First-principles data

Compound & Symmetry & System & Theory & Remark & Theoretical E$_g$^dir [eV] & lab value \\
\hline
KBiS$_2$ (potassium bismuth disulfide) & P$\bar{3}$m1 & (10$\bar{1}$0) slab, film 7.0 angstroms in thickness & sX-LDA & - & 2.279 & bulk KBiS2 (alloy, Fm-3m): band gap = 1.23 eV (diffuse reflectance) \\
Cs$_2$AgBiCl$_6$ (caesium silver bismuth chloride) & I4/m & (100) slab, film 11.3 angstroms in thickness & DFT-HSE06 & - & 2.857 & - \\
In5AsSb4 & I-4 & (100) surface, 5.1 Å film & HISS+SOC & - & 0.912 & - \\
TiRb$_2$Cl$_4$Br$_2$(100) & I4/mmm & film 14.3 angstroms in thickness & DFT-HSE06 & - & 3.174 & - \\
Bi$_2$Te$_2$Se & P2$_1$/m & - & DFT-r2SCAN & - & 0.765 & Bi2Te2Se (R-3m): band gap = 0.3 eV \\
ordered PbS$_{0.5}$Te$_{0.5}$ & C2/m & - & DFT-HSE06 & - & 1.043 & - \\
Ra2PdO3 & Immm & (100) surface, 7.9 Å film & MGGAC & - & 0.680 & - \\
Be2Zn3Se5 & R3m & - & DFT-PBEsol & - & 1.863 & - \\
orthorhombic AISe(010) & - & film 17.1 angstroms in thickness & DFT-PBEsol & - & 0.596 & bulk AgInSe2 (chalcopyrite, I-42d): band gap = 1.2 eV (298 K) \\
Os$_2$SrO$_6$(11$\bar{2}$0) & P$\bar{3}$1m & film 10.6 angstroms in thickness & DFT-HSE06 & doubtful: the cells may differ in a second way, such as a distortion that only some of them made, so their differences needn't come from the stated change & 0.369 & - \\
ZnSnBi2 & I-42d & (110) surface, 4.6 Å film & HSE12s & - & 0.978 & - \\
ordered Ga$_{0.2}$Al$_{0.8}$P$_{0.2}$Sb$_{0.8}$ & Imm2 & - & TASK & - & 1.253 & - \\